| compound | space group | system | functional | result | experiment |
|---|---|---|---|---|---|
| marcasite FeS2 | Pnnm | - | r²SCAN | volume per atom 13.5 A^3/atom | volume 13.61 Å³/atom (diffraction) |
| Cl1 Hg2 P1 | R3m | same cell size and shape as Hg2AsCl | PW91 | DOS near E_F (about ±0.2 eV) 0.117 states/eV per atom | - |